Formula & Space group & Case & Theory & Remark & Work function φ [eV] & measured \\
\hline
FeTeS(100) surface & No. 31 & film 9.0 angstroms in thickness & optB86b-vdW & doubtful & 5.01 & - \\
Pt2CdSn(11-20) surface & No. 187 & film 6.2 angstroms in thickness & DFT (PBE) & - & 4.52 & - \\
Au3CuIn2 & P4mm & (110) surface, 5.0 Å film & r2SCAN+D4 & - & 4.55 & - \\
MoAlB MAB phase & Cmcm & (001) surface, 6.2 Å film & DFT (PBEsol) & - & 4.48 & - \\
Heusler Ni2MnSn(110) surface & No. 225 & film 4.2 angstroms in thickness & r2SCAN+rVV10 & - & 4.46 & - \\
HfTaC2(110) surface & No. 123 & film 4.5 angstroms in thickness & DFT-LDA & - & 3.31 & - \\
AsNbS4 & No. 8 & two-dimensional (2D) nanosheet, 1-layer & DFT (PBEsol) & doubtful & 6.00 & - \\
ZrTiN(010) surface & No. 65 & film 15.4 angstroms in thickness & DFT (PBE) & - & 3.31 & - \\
umangite (Cu3Se2) & - & (100) slab, film 9.4 angstroms in thickness & r2SCAN+D3(BJ) & - & 5.64 & - \\
Ag2CoSn(100) surface & No. 129 & film 6.1 angstroms in thickness & DFT (PBEsol) & - & 4.44 & - \\
PbSnTe2 & R-3m & (11-20) surface, 6.7 Å film & DFT (PBE) & - & 4.19 & - \\
elemental iron & - & (001) slab, t ≈ 14 Å, outermost Fe atoms replaced with Cu & DFT (PBE) & doubtful & 4.55 & - \\
Au2AgPd(11-20) surface & No. 187 & film 4.3 angstroms in thickness & r2SCAN meta-GGA & - & 4.97 & - \\
CoPtGeSi(001) surface & No. 4 & film 5.5 angstroms in thickness & DFT (PBEsol) & - & 5.15 & - \\
orthorhombic molybdenum hemicarbide(001) surface & - & film 10.4 angstroms in thickness & DFT (PBEsol) & - & 3.72 & Mo2C (phase not stated): work function = 4.74 eV \\
Nb & Im-3m & (001) surface, 6.6 Å film & rev-vdW-DF2 & - & 3.76 & work function = 4.02 eV (bcc, single crystal, (001) face) \\
γ-TiCu(001) surface & - & film 17.5 angstroms in thickness & DFT-LDA & - & 3.56 & - \\
AgCuS2(010) surface & No. 14 & film 7.2 angstroms in thickness & DFT (PBE) & - & 5.21 & - \\
dhcp aluminium(0001) surface & - & film 7.1 angstroms in thickness & r2SCAN meta-GGA & - & 3.87 & Al (phase not stated): work function = 4.3 eV (typical value, very clean surface) \\
IrNiGeSi & Pmn21 & (100) surface, 7.1 Å film & WC & - & 4.80 & - \\
MgNi2P(100) surface & No. 62 & film 9.6 angstroms in thickness & r2SCAN meta-GGA & - & 3.44 & - \\
platinum ditelluride(10-10) surface & No. 164 & film 10.5 angstroms in thickness & WC & - & 4.87 & PtTe2 (1T, P-3m1): work function = 4.65 eV (single crystal, (001) face, ultraviolet photoelectron spectroscopy) \\
TiTe2 & Fd-3m & (001) surface, 8.1 Å film & DFT (PBEsol) & - & 5.01 & TiTe2 (1T-CdI2 type, P-3m1): work function = 5.5 eV ((001) face, very-low-energy electron diffraction) \\
HfSn2Te4SSe & - & two-dimensional (2D) nanosheet & DFT (PBE) & doubtful & 5.32 & - \\